Simulation summary

formula  space group  case  experimental value  method  remark  result
Po1 S1 Se1  Cm  -  -  r2SCAN+D4  -  magnetic moment 0.00 μ_B/atom
β-platinum dioxide  -  -  -  r2SCAN+rVV10  -  average volume per atom 10.6 A^3/atom
B2 Fe1 Ni1 W2  Pmn2₁  no spin  -  DFT (r2SCAN)  -  B0 349 GPa
Li8 N8 U3  I-4m2  -  -  DFT (r2SCAN)  -  density 5.64 g/cm³; E_compound − E_competing phases 66 meV/atom; cohesive energy 4.63 eV per atom
Ge3 La1 Os1  I4mm  -  -  DFT (PBE)  -  magnetic moment 0.00 μ_B/atom
Cu1 Sc1 Sr1 Te3  Cmcm  -  -  hybrid DFT (HSE06)  -  calculated Eg 0.91 eV
hematite (ferric oxide)  -  -  volume = 10.06 Å³/atom (diffraction)  r2SCAN+U  -  average volume per atom 10.1 A^3/atom
wilhelmkleinite (ZnFe₂(AsO₄)₂(OH)₂)  -  -  -  r2SCAN+U  -  current spin polarization P (maximized over direction) 0.0 %; maximum altermagnetic spin splitting 0.00 eV; average altermagnetic spin splitting 0.000 eV; altermagnetic (AM) stabilisation energy ΔE = min(E_non-AM) − min(EAM) -10.2 meV per magnetic atom
Co5 Ge5 V6  I-4  -  -  DFT (r2SCAN)  -  density 7.45 g/cm³; E_compound − E_competing phases 54 meV/atom; cohesive energy 4.74 eV per atom; D(EF) 0.37 per eV per atom
Cu1 F7 Sn1  I4mm  -  -  DFT (r2SCAN)  -  average volume per atom 12.8 A^3/atom
In1 Li3 P2  I-42d  -  In1 Li3 P2 (I41/acd): band gap = 1.99 eV (powder, UV-Vis reflectance)  hybrid DFT (HSE06)  -  calculated smallest valence-to-conduction band separation at the same k-point 2.06 eV
I1 Ni2 Te1  P4mm  -  -  DFT (r2SCAN)  the magnetic order is undecided  maximum atomic magnetic moment μ_max 0.65 μB; saturation magnetic polarisation Js 0.00 T; abs(P(EF)) 0.0 %; min(E_non-FM) − EFM -3 meV per magnetic atom
Ca1 K2 O4 Pb1  C2/m  -  -  DFT (r2SCAN)  -  average volume per atom 15.7 A^3/atom
Bi1 Br1 O2 Pd1  I4mm  -  -  r2SCAN+rVV10  -  magnetic moment 0.00 μ_B/atom
CuTiF6  P-1  -  -  hybrid DFT (HSE06)  -  calculated Eg 4.56 eV
antifluorite sodium polonide  -  -  -  HSE06's gap, shifted by Allen-Heine-Cardona theory (PBEsol) and a learned potential's expansion (of a structure that only it relaxed)  -  calculated band gap at room temperature 1.76 eV
cobalt(III) oxide  R-3c  element: Co  -  PBEsol+U+V (U and V by linear response)  -  maximum local magnetic moment (PBEsol+U+V) 0.00 μB
Be2 F6 Mg1  I-42m  -  -  DFT (r2SCAN)  -  density 1.37 g/cm³; E_compound − E_competing phases 83 meV/atom; cohesive energy 5.15 eV per atom
rubidium copper trifluoride  I4/mcm  -  -  DFT (r2SCAN)  -  energy difference ΔE = E(AFM) − E(FM) with both states in the same structure -61.7 meV per magnetic atom; Δ(E_AFM − EFM) per +1% volumetric strain -0.88 meV per magnetic atom; ratio of local moment magnitudes in the ferromagnetic state to those in the antiferromagnetic state 1.06; volume change on going from antiparallel to parallel spin order -0.43 %
MoFeCoP  I-42m  -  -  DFT (PBE)  -  average volume per atom 12.2 A^3/atom
Cl4 Eu1 Pb1  P4/mmm  -  -  r2SCAN+U, with Eu²⁺ and U = 5 eV  -  position of the lowest unoccupied 4f level (r2SCAN+U) 11.7 eV; position of the highest occupied 4f level (r2SCAN+U) 1.3 eV
orthorhombic germanium monosulfide  -  -  band gap = 1.65 eV  hybrid DFT (HSE06)  -  calculated Eg 0.37 eV
Cs2 H5 Rh1  Fmm2  -  -  DFT (r2SCAN)  -  enthalpy of formation -0.25 eV per atom
Sb2 Si4 Ti3  Cmcm  -  -  DFT (PBE)  -  enthalpy of formation -0.51 eV per atom
Ga1 Rh2  Cmmm  -  -  DFT (PBE)  -  magnetic moment 0.00 μ_B/atom
B2 Co1 Fe1 Nb2  Pmc2₁  no spin  -  DFT (r2SCAN)  -  enthalpy of formation -0.43 eV per atom
Cr5 Cs12 F7 O16  R3  -  -  r2SCAN+U  -  calculated Eg 2.79 eV
CrVO3  Ibca  -  -  r2SCAN+U  -  average volume per atom 10.2 A^3/atom
ZrCl3  P-1  -  ZrCl3 (phase not stated): formation enthalpy = -178.6 kcal/mol, or -1.936 eV/atom (298 K)  r2SCAN+rVV10  -  enthalpy of formation -2.09 eV per atom
Cl2 Te18  C2  -  -  r2SCAN+D4  -  density 5.36 g/cm³
Fe1 Mn1 O3  I4/m  -  -  DFT (r2SCAN)  -  enthalpy of formation -1.73 eV per atom
Cs3 Pt2 S10 Sc3  Cm  -  -  r2SCAN+rVV10  -  enthalpy of formation -1.48 eV per atom